How well do first-principles methods describe CdI2-type YbI2?

Lattice constant c
- calculated, HSE06+D3: 7.109 Å
- experiment: 6.972 Å
- experiment: 6.96 Å (CdI2 type (C6))
- experiment: 6.97 Å (CdI2 type (C6))

Lattice constant a
- calculated, HSE06+D3: 4.483 Å
- experiment: 4.503 Å
- experiment: 4.48 Å (CdI2 type (C6))
- experiment: 4.504 Å (powder X-ray diffraction)

Density
- calculated, r²SCAN: 5.66 g/cm³
- calculated, HSE06+D3: 5.728 g/cm³
- calculated, GGA-PBE: 5.12 g/cm³
- experiment: 5.8 g/cm³ (hexagonal)